Task: estimate the DFT-PBEsol result for monoclinic NiW<sub>3</sub>B<sub>4</sub> in Cm (applied [100]–[010] shear of +1.8%).
Answer: theoretical band gap 0.00 eV

Q: What does PBE0 give for 1T-HfSe2 in P-3m1 (-2.4% uniaxial strain along [11-20], other dimensions held)?
A: The theoretical band gap is 1.66 eV.
Measurements on unstrained HfSe2 (P-3m1) find a band gap of 1.1 eV.

Q: What does AM05 give for orthorhombic InGa<sub>3</sub>As<sub>4</sub> in Pmm2 (under biaxial strain of -0.5% in the (010) plane) (remark: doubtful: the gap is so narrow that the bands may be crossed or inverted)?
A: The theoretical band gap is 0.09 eV.
Experiment gives In0.25Ga0.75As (alloy, F-43m) a band gap of 1.18 eV (film, strained on GaAs, optical measurement).

Task: estimate the DFT-PBEsol result for Li7TaO6 in R3 (+2.4% uniaxial strain along [0001], other dimensions held).
Answer: theoretical band gap 4.46 eV

Q: What does HISS give for Ta5Ru in Cmmm?
A: The theoretical band gap is 0.00 eV.

Q: What does evGW0@r2SCAN give for cubic Cd<sub>6</sub>HfO<sub>8</sub> in Fm-3m?
A: The theoretical band gap is 1.32 eV.

Q: What does DD-PBE0 give for hexagonal CsCl in P6<sub>3</sub>/mmc?
A: The theoretical band gap is 8.27 eV.
As measured, CsCl (CsCl type, Pm-3m) has a band gap of 8.3 eV (mostly low-temperature values).

Task: estimate the MS-PBEl result for orthorhombic ScIn<sub>2</sub>GaN<sub>4</sub> in Pmm2 (remark: doubtful: the gap is so narrow that the bands may be crossed or inverted).
Answer: theoretical band gap 0.13 eV